First-principles data

formula; space group; system; theory; remark; result; experimental value
CdZnSSe; P3m1, trigonal; neutral vacancy on the Se sublattice (next to 4 Cd), 32-atom simulation cell; GGA-PBE; -; "computed widest DOS gap near the Fermi level EF 1.257 eV; computed E_LUMO − E_HOMO 1.257 eV"; Cd0.5Zn0.5S0.5Se0.5 (wurtzite, P63mc): band gap 2.43 eV (film, 300 K, optical transmission)
SnPtS3Se; Ima2; neutral Se-on-S antisite (next to 2 Pt and 1 Sn), 24-atom cell; GGA-PBE; -; "computed widest DOS gap near the Fermi level EF 0.509 eV; computed E_LUMO − E_HOMO 0.509 eV"; -
ordered Sn0.25Si0.75C; R3m, rhombohedral; biaxially strained by -0.5% in the ordered crystal's own (111) plane; HSEsol; -; "computed widest DOS gap near the Fermi level EF 2.500 eV; computed E_LUMO − E_HOMO 2.500 eV"; -
cristobalite-type BPO4; I-4, tetragonal; neutral vacancy on the B sublattice, 30-atom simulation cell; HSE06; -; "computed widest DOS gap near the Fermi level EF 6.220 eV; computed E_LUMO − E_HOMO 1.696 eV; net spin magnetic moment per cell 3 Bohr magnetons; maximum spin magnetic moment on a single atom 0.556 Bohr magnetons"; -
rhombohedral CsGeBr3; -; Ge-site Ga, 1/7 substitution; GGA-PBE; -; "computed widest DOS gap near the Fermi level EF 0.234 eV; computed E_LUMO − E_HOMO 0.000 eV"; -
BaSrTiZrO6; F-43m; -; GGA-PBE; -; "computed widest DOS gap near the Fermi level EF 2.449 eV; computed E_LUMO − E_HOMO 2.449 eV"; -
Ga-jadeite (NaGaSi2O6); -; Si-site Sb, 25% Sb doping; GGA-PBE; -; "computed widest DOS gap near the Fermi level EF 1.924 eV; computed E_LUMO − E_HOMO 0.000 eV"; -
Mg2CdHgTe4; P1, triclinic; neutral vacancy on the Te sublattice (next to 2 Cd and 2 Mg), 32-atom simulation cell; HSE06@PBE; -; "computed widest DOS gap near the Fermi level EF 2.038 eV; computed E_LUMO − E_HOMO 2.038 eV"; -
BaSrNBr; R3m, rhombohedral; N-site O, 1/7 substitution; PW91; -; "computed widest DOS gap near the Fermi level EF 1.581 eV; computed E_LUMO − E_HOMO 0.000 eV"; -
ordered Ga0.25Al0.75N; P-43m, cubic; neutral vacancy on the Al sublattice, 32-atom simulation cell; HSE06@PBE; -; "computed widest DOS gap near the Fermi level EF 2.485 eV; computed E_LUMO − E_HOMO 1.118 eV; net spin magnetic moment per cell 3 Bohr magnetons; maximum spin magnetic moment on a single atom 0.225 Bohr magnetons"; Ga0.25Al0.75N (alloy, wurtzite, P63mc): band gap 5.25 eV (film, 300 K, deep-UV photoluminescence)
GaIn6P7; R3m, rhombohedral; -; r2SCANh; -; "computed widest DOS gap near the Fermi level EF 1.395 eV; computed E_LUMO − E_HOMO 1.395 eV"; -
3R-MoSe2; R3m; under -0.75% of biaxial strain in the (0001) plane; MS2; -; "computed widest DOS gap near the Fermi level EF 0.862 eV; computed E_LUMO − E_HOMO 0.862 eV"; MoSe2 (R3m): optical gap 1.54 eV (nanostructure, 1 layer, photoluminescence)
elpasolite Rb2KGaF6; Fm-3m, cubic; K-site Cs, 1/4 substitution; GGA-PBE; -; "computed widest DOS gap near the Fermi level EF 5.714 eV; computed E_LUMO − E_HOMO 5.714 eV"; -
ordered SnS0.5Se1.5; P21/m, monoclinic; -; optB88-vdW; -; "computed widest DOS gap near the Fermi level EF 0.290 eV; computed E_LUMO − E_HOMO 0.290 eV"; -
W2S3Se; P3m1; neutral S vacancy (site 1 of 3), 24-atom cell; HSE06@PBE; -; "computed widest DOS gap near the Fermi level EF 1.071 eV; computed E_LUMO − E_HOMO 1.071 eV"; -
HfS3; P21/m, monoclinic; +1.5% biaxial strain in the (001) plane; HSE06; -; "computed widest DOS gap near the Fermi level EF 2.018 eV; computed E_LUMO − E_HOMO 2.018 eV"; unstrained HfS3 (ZrSe3 type, P21/m): optical gap 1.95 eV (diffuse reflectance spectroscopy)
Ca3Ag3AsP2; P3, trigonal; -; HSE06; doubtful: the step to a band edge, which was taken from another method's bands, may not hold here; "computed widest DOS gap near the Fermi level EF 0.341 eV; computed E_LUMO − E_HOMO 0.341 eV"; -
ordered Hf0.5Zr0.5O2; Pmn21, orthorhombic; -; mBJ; -; "computed widest DOS gap near the Fermi level EF 4.744 eV; computed E_LUMO − E_HOMO 4.744 eV"; -
fluorite CaF2; -; Ca-site Ag, 1/8 substitution; HSE06@PBE; -; "computed widest DOS gap near the Fermi level EF 4.923 eV; computed E_LUMO − E_HOMO 2.537 eV; net spin magnetic moment per cell 1 Bohr magnetons; maximum spin magnetic moment on a single atom 0.570 Bohr magnetons"; undoped CaF2 (fluorite, Fm-3m): band gap 12.2 eV (low temperature)
MgZn2O3; Imm2, orthorhombic; Zn-site Mn, 25% Mn doping; r²SCAN; -; "computed widest DOS gap near the Fermi level EF 0.696 eV; computed E_LUMO − E_HOMO 0.696 eV"; MgZn2O3 (alloy, P63mc): band gap 3.99 eV (film, optical transmission)
In2GaAlO6; R3, rhombohedral; -; HSE06@PBE; -; "computed widest DOS gap near the Fermi level EF 3.769 eV; computed E_LUMO − E_HOMO 3.769 eV"; -
Hf3SnSe2S6; -; neutral S vacancy (next to 2 Hf and 1 Sn) in a sheet, 36-atom cell; HSE06; -; "computed widest DOS gap near the Fermi level EF 1.137 eV; computed E_LUMO − E_HOMO 1.137 eV"; -
ordered Ge0.3Si0.7; Cm, monoclinic; Si-site Ga (site 6 of 7), 1/21 substitution; GFN1-xTB (tight binding); -; "computed widest DOS gap near the Fermi level EF 0.314 eV; computed E_LUMO − E_HOMO 0.000 eV"; Ge0.3Si0.7 (alloy, amorphous): optical gap 1.55 eV (film, hydrogenated (a-Si1-xGex:H), glow discharge)
ScAlO3; R3c; -; HSE06+D3(BJ); -; "computed widest DOS gap near the Fermi level EF 6.717 eV; computed E_LUMO − E_HOMO 6.717 eV"; -
H2PbFe2As2O10; C2/m, monoclinic; Fe-site Pt, 25% Pt doping; HSE06; "not the ground state; doubtful"; computed widest DOS gap near the Fermi level EF 1.833 eV; -
GeSi2O6; C2, monoclinic; neutral antisite Si on the Ge sublattice, 36-atom simulation cell; mBJ; -; "computed widest DOS gap near the Fermi level EF 7.412 eV; computed E_LUMO − E_HOMO 7.412 eV"; -
ordered W0.5Mo0.5Se2; P-3m1, trigonal; -; PBE+D3(BJ); -; "computed widest DOS gap near the Fermi level EF 0.751 eV; computed E_LUMO − E_HOMO 0.751 eV"; W0.5Mo0.5Se2 (monolayer, P63/mmc): optical gap 1.65 eV (monolayer, 12 K, photoluminescence)
ordered Sn0.5Si0.5O2; C2221, orthorhombic; Sn-site Bi, 1/4 substitution; HSE06@PBE; -; "computed widest DOS gap near the Fermi level EF 2.042 eV; computed E_LUMO − E_HOMO 1.499 eV; net spin magnetic moment per cell 1 Bohr magnetons; maximum spin magnetic moment on a single atom 0.172 Bohr magnetons"; -
AgBiAsI; R3m, rhombohedral; -; GGA-PBEsol; -; computed widest DOS gap near the Fermi level EF 0.295 eV; -
wurtzite CdS; P63mc; -; GGA-PBE; -; "computed widest DOS gap near the Fermi level EF 1.070 eV; computed E_LUMO − E_HOMO 1.070 eV"; band gap 2.42 eV (wurtzite, at Γ)
Hf2ZrS4Se2; C2/m; neutral S-on-Se antisite, 27-atom cell; PBE+D3(BJ); -; "computed widest DOS gap near the Fermi level EF 0.617 eV; computed E_LUMO − E_HOMO 0.617 eV"; -
Mg2SnSiO6; R3, rhombohedral; Si-site Ge, 1/7 substitution; GGA-PBEsol; -; "computed widest DOS gap near the Fermi level EF 3.601 eV; computed E_LUMO − E_HOMO 3.601 eV"; -